Calculated properties

AlCuCs$_{2}$I$_{6}$ [Fm$\bar{3}$m, No. 225] by PET-OMAD-S (machine-learned potential) → E$_{form}$ -0.99 eV/atom
PbOS [P4/nmm, No. 129] by PBE+D3(BJ) → E$_{form}$ -0.30 eV/atom
NiMnS$_{2}$ [R3m, No. 160] by rev-vdW-DF2 (remark: not the ground state) → E$_{form}$ -0.54 eV/atom
NbW [Cmmm] by GGA-PBE → E$_{form}$ -0.05 eV/atom
Ni$_{6}$PtFe [Fm$\bar{3}$m, No. 225] by GGA-PBE → E$_{form}$ -0.08 eV/atom
GePb$_{3}$C$_{4}$ [R3m, No. 160] by GGA-PBEsol → E$_{form}$ 1.28 eV/atom
rock-salt magnesium oxide by GGA-PBEsol → E$_{form}$ -2.82 eV/atom [experimental value: formation enthalpy = -601.7 kJ/mol, or -3.118 eV/atom (298 K, Kubaschewski thermochemical tables)]
SiSn [P$\bar{3}$m1, No. 164] by revTPSS (remark: doubtful: it includes the strain energy of another functional's geometry) → E$_{form}$ 0.24 eV/atom
Ge$_{2}$O$_{3}$ [Cmcm, No. 63] by r2SCAN+rVV10 (remark: doubtful: it includes the strain energy of another functional's geometry) → E$_{form}$ -1.48 eV/atom
bismuth aluminum iron oxide (Bi2AlFeO6) [R3] by r²SCAN (remark: doubtful: it includes the strain energy of another functional's geometry) → E$_{form}$ -1.90 eV/atom
SnGeC$_{3}$ [Cm, No. 8] by LDA (remark: doubtful: it includes the strain energy of another functional's geometry) → E$_{form}$ 1.05 eV/atom
NiPdCoSi$_{6}$ [P3m1, No. 156] by MACE-MPA-0 (machine-learned potential) → E$_{form}$ -0.34 eV/atom